Simulation summary

According to PBE+U, Ag2 Cr1 Mn3 O8 [R-3m, no. 166] has a ΔEf of -1.62 eV/atom.

At the GGA-PBE level, Cs1 Hg1 Mo1 S4 [F-43m, no. 216] (remark: doubtful: it includes the strain energy of another functional's geometry) shows a ΔEf of -0.37 eV/atom.

At the SCAN level, PdSe [F-43m] (remark: doubtful: it includes the strain energy of another functional's geometry) shows a ΔEf of -0.11 eV/atom.

According to GGA-PBE, Cs4 F1 H1 I2 [Cmmm, no. 65] has a ΔEf of -1.47 eV/atom.

At the SevenNet-l3i5 (machine-learned potential) level, titanium orthosilicate [P2, no. 3] shows a ΔEf of -2.89 eV/atom.

According to PBE+D3(BJ), Se2 Te2 V1 Zr1 [Pm, no. 6] has a ΔEf of -0.77 eV/atom.

According to MACE-MPA-0 (machine-learned potential), Cr1 H1 Ta1 [Amm2, no. 38] has a ΔEf of 0.01 eV/atom.

According to revPBE+D3, zinc hexafluorostannate [Pm, no. 6] (remark: doubtful: it includes the strain energy of another functional's geometry) has a ΔEf of -2.36 eV/atom.

According to rev-vdW-DF2, tantalum diarsenide [I4/mmm, no. 139] has a ΔEf of -0.21 eV/atom.

At the DFT-LDA level, Al1 Ni6 Sn2 [P-62m, no. 189] shows a ΔEf of -0.23 eV/atom.

At the GGA-PBEsol level, ordered Ba0.5Ca0.5HfO3 [P4/mmm, no. 123] shows a ΔEf of -3.34 eV/atom.

At the PBE+D3(BJ) level, MgZnTe2 [P3m1] shows a ΔEf of -0.57 eV/atom.

At the revPBE level, Ge1 O4 W1 [P213, no. 198] (remark: doubtful: it includes the strain energy of another functional's geometry) shows a ΔEf of -1.68 eV/atom.

At the MACE-MPA-0 (machine-learned potential) level, Cr1 Fe1 Ni2 [Pmmm, no. 47] shows a ΔEf of 0.03 eV/atom.

According to PW91, BaHg2Si2Te7 [Pc] (remark: doubtful: it includes the strain energy of another functional's geometry) has a ΔEf of -0.35 eV/atom.

According to PET-OMat-S (machine-learned potential), Ag1 Al1 Ti2 [P4/mmm, no. 123] has a ΔEf of -0.19 eV/atom.

According to r²SCAN, K5NaS3 [P-62m] has a ΔEf of -1.08 eV/atom.

At the GGA-PBEsol level, CaFeH3 [Pm-3m] shows a ΔEf of -0.40 eV/atom.

At the GGA-PBEsol level, B2 Co3 Zr1 [P6/mmm, no. 191] shows a ΔEf of -0.64 eV/atom.

At the AM05 level, Li1 Nb2 O5 [Cmcm, no. 63] shows a ΔEf of -2.58 eV/atom.

According to DFT-LDA, Bi1 O6 Pb2 Sc1 [Amm2, no. 38] (remark: doubtful: it includes the strain energy of another functional's geometry) has a ΔEf of -1.87 eV/atom.

As measured, LiNiO2 (R-3m) has a formation enthalpy of -593.2 kJ/mol (powder, 298 K, high-temperature oxide melt drop solution calorimetry). According to GGA-PBEsol, LiNiO2 [P4/mmm] has a ΔEf of -1.22 eV/atom.

According to BLYP, ordered In0.5Al1.5O3 [Cm, no. 8] (remark: doubtful: it includes the strain energy of another functional's geometry) has a ΔEf of -2.64 eV/atom.

At the GGA-PBE level, Ge2In2O5 [P-3m1] (remark: doubtful: it includes the strain energy of another functional's geometry) shows a ΔEf of -1.04 eV/atom.

At the LAK level, F3 Li1 Ta1 [P63/mmc, no. 194] (remark: doubtful: it includes the strain energy of another functional's geometry) shows a ΔEf of -2.19 eV/atom.

At the GGA-PBE level, Fe1 O1 S1 Sr1 [Pmmm, no. 47] shows a ΔEf of -1.30 eV/atom.

At the GGA-PBEsol level, MnP4 [I4/mmm] (started as I4/mmm) (remark: not the ground state) shows a ΔEf of 0.10 eV/atom.

According to SevenNet-0 (machine-learned potential), ordered Ge0.5Sn2.5N4 [Pm, no. 6] has a ΔEf of 0.21 eV/atom.

According to PBE+D3(BJ), Ga5AlP4As2 [Cm] (remark: doubtful: it includes the strain energy of another functional's geometry) has a ΔEf of -0.38 eV/atom.

Experiment gives SnO2 (P42/mnm) a formation enthalpy of -138.8 kcal/mol (rutile). According to GGA-PBEsol, tetragonal rutile stannic oxide (remark: doubtful: it includes the strain energy of another functional's geometry) has a ΔEf of -1.75 eV/atom.

At the PBE+D3(BJ) level, Al2 Bi1 La1 O6 [P4/nbm, no. 125] (remark: doubtful: it includes the strain energy of another functional's geometry) shows a ΔEf of -2.69 eV/atom.

According to LAK, SiGe5Sb8 [Pm] (remark: doubtful: it includes the strain energy of another functional's geometry) has a ΔEf of 0.35 eV/atom.